Computed values

HfSiO4 (hafnium(IV) silicate) [I-4m2, No. 119], +0.75% biaxial strain parallel to (001) / LDA (remark: without LO-TO splitting) / highest phonon wavenumber at q = 0 (without LO–TO splitting): 806 1/cm; vs lab value: unstrained HfSiO4 (I41/amd): highest zone-centre phonon 1018 cm⁻¹ (Raman spectroscopy)